Calculated properties

Formula  Space group  Case  Method  Remark  Result  lab value
ordered In₀.₇₅Ga₀.₂₅Sb(110) surface  P4̄3m, No. 215  -  r2SCAN+rVV10  -  surface energy 0.6 J/m2  -
zinc blende indium phosphide  -  -  r2SCAN+rVV10  -  bulk modulus 71 GPa  bulk modulus 71 GPa (from measured elastic constants)
tetradymite (Bi₁₄Te₁₃S₈)  -  -  HSE06  -  computed least direct gap 0.83 eV; computed band gap with spin-orbit coupling 0.06 eV  -
tin(II) bromide (SnBr₂)  Pnma, No. 62  H in an interstitial position (Hᵢ)  the study of a defect (r2SCAN+rVV10, against HSE06's band edges)  -  defect's formation energy in mid-gap, under the growth that favours it 1.76 eV  -
Ti3MoRe2  Cmmm  (101) surface  r2SCAN  -  work function 4.0 eV  -
ordered In₀.₂₅Al₀.₇₅Sb(100) surface  P4̄3m, No. 215  -  r2SCAN+rVV10  -  surface energy 0.9 J/m2  -
Bi4Te5S  R-3m  -  r2SCAN+rVV10  -  volume 33 Å³/atom  -
Sc₂AlHf₂N₃  P6₃/mmc, No. 194  neutral vacancy on the Al sublattice (VAl), aluminum chemical potential at its upper limit  r2SCAN  -  formation energy 3.5 eV  -
Ca₈Ti₈Te₇SeO₄₈  P312, No. 149  -  r2SCANh  -  computed band gap 3.9 eV  -
Zr₃Co₈In(101̄0) surface  P3m1, No. 156  slab: large  RPBE  -  adsorption energy of S by RPBE -3.17 eV  -
BaNdEuNbO₆  P1̄, No. 2  -  r2SCAN  -  volume 15 Å³/atom  -
L11 PdPt  -  -  r2SCAN+rVV10  the magnetic order is undecided  net magnetic moment 0.3 μB/atom  -
Zr3SiO  Cmcm  -  r2SCAN  -  density 6.40 g/cm³; energy above competing phases 17 meV/atom; cohesive energy 6.55 eV/atom; states at Fermi level 0.33 per eV per atom  -
lithium tetrabromopalladate(II) (Li₂PdBr₄)  Cmce, No. 64  (010) slab  r2SCAN+rVV10  -  adsorption energy of CO by the try's functional -0.308 eV; length of the adsorbed CO's bond 1.124 Å  -
Mg₂CdO₃  P3̄m1, No. 164  neutral vacancy on the O sublattice (VO)  r2SCAN  -  change of the net moment by a vacancy 0.00 μB  -
Sr₁₆GaRh₇Ta₈O₄₈(100) surface  I4/m, No. 87  -  r2SCAN  -  surface energy 1.6 J/m2  -